Crystal; Space group; System; measured; Method; Remark; Result
β-tin selenide; Cmcm; -; formation enthalpy = -94.5 kJ/mol (β, 298 K); SCAN; doubtful: it includes the strain energy of another functional's geometry; formation energy per atom -0.38 eV/atom
monoclinic Al2In4N4AsP; Cm; +3% uniaxial strain along [010], other dimensions held; -; LDA; -; "energy difference ΔE with respect to the unstrained lattice 8.317 meV per atom; uniaxial stress (tension positive) 5.188 GPa"
L12 Pt3Ti; -; -; -; MACE-MPA-0 (machine-learned potential); -; "longitudinal sound speed in the polycrystalline material 4.829 km s⁻¹; polycrystalline shear wave velocity 2.555 km s⁻¹; θD from elastic constants 342.3 K"
PbGeSi4; Imm2; -; -; PET-MAD-S 1.6 (machine-learned potential); -; "polycrystalline shear modulus in the Voigt-Reuss-Hill approximation 39.39 GPa; aggregate Young's modulus Y (VRH) 99.23 GPa; Hill-averaged Poisson ratio 0.260; longitudinal sound speed in the polycrystalline material 5.142 km s⁻¹; polycrystalline shear wave velocity 2.930 km s⁻¹; θD from elastic constants 337.8 K"
chalcopyrite zinc germanium phosphide; -; -; band gap = 2.2 eV; PBE0@PBE; -; calculated VBM–CBM gap 2.54 eV
orthorhombic silver thiophosphate; Pmn2_1; -; -; PBEsol; -; effective mass of electrons 0.20 mₑ
D022 Pd3V; I4/mmm; +2.4% biaxial strain in the (001) plane; -; PBEsol; -; net magnetization 0.10 μB per atom
trigonal Zr2CrCN2; P3m1; at 6 GPa; -; PBE; -; net magnetization 0.33 μB per atom
rhombohedral BiTlSeTe; R3m; -1% biaxial strain in the (0001) plane; -; PBEsol; -; calculated lowest direct band-gap energy E_dir 0.195 eV
cubic magnesium stannide; -; at 4.5 GPa; Mg2Sn (Fm-3m) at ambient pressure: smallest direct gap = 1.2 eV; PBE0; -; calculated lowest direct band-gap energy E_dir 3.140 eV
trigonal HgMgSe2; P3m1; -; -; MACE-MPA-0 (machine-learned potential); -; incompressibility 42 GPa
indium monoselenide; -; freestanding sheet, +1% biaxial strain in its plane; -; LDA; -; ionisation energy 5.61 eV
orthorhombic Ti3HfSi8; C222; +2% biaxial strain in the (001) plane, other dimensions held; -; PBE; -; density of electronic states g(E) within roughly 0.4 eV on either side of the Fermi level 0.356 states/eV per atom
NiAs-type barium oxide; P6_3/mmc; -; BaO (rocksalt, Fm-3m): band gap = 4.0 eV; HSE06@PBE; -; calculated VBM–CBM gap 3.96 eV
Na3V6N11; P4bm; -; -; r2SCAN+rVV10; -; effective mass of electrons 1.59 mₑ
Zr3AlN; Cmcm; -1% biaxial strain in the (001) plane; -; SevenNet-0 (machine-learned potential); -; volume per atom 17.5 Å3/atom
rhombohedral cadmium metasilicate; R-3c; on the lattice of MgSiO3; unstrained CdSiO3 (P21/c): band gap = 5.1 eV (powder, 10 K, synchrotron UV-VUV luminescence excitation edge); HSE06@PBE; -; calculated VBM–CBM gap 4.72 eV
orthorhombic NiFeMnO4; Imma; -0.8% uniaxial strain along [100]; -; PBEsol; -; volume per atom 9.8 Å3/atom
orthorhombic Co5Fe5V2Y; Imm2; -; -; PBE; -; formation energy per atom -0.09 eV/atom
B1 niobium carbide; -; +1.6% biaxial strain in the (001) plane, other dimensions held; -; SevenNet-0 (machine-learned potential); -; "energy difference ΔE with respect to the unstrained lattice 12.42 meV per atom; mean in-plane stress σ∥ (positive = tensile) 10.51 GPa"
Ge2SiP3; -; freestanding sheet, +3% biaxial strain in its plane; -; PBE+D3(BJ); -; ionisation energy 5.63 eV
orthorhombic GeSiO4; Cmmm; +1% uniaxial strain along [010]; -; PBE; -; volume per atom 8.9 Å3/atom
GaN; P-6m2; -; GaN (P63mc): volume = 11.52 Å³/atom (diffraction); PBE+D3; -; volume per atom 10.3 Å3/atom
TiTaSi4; Pmma; -; -; LDA; -; formation energy per atom -0.51 eV/atom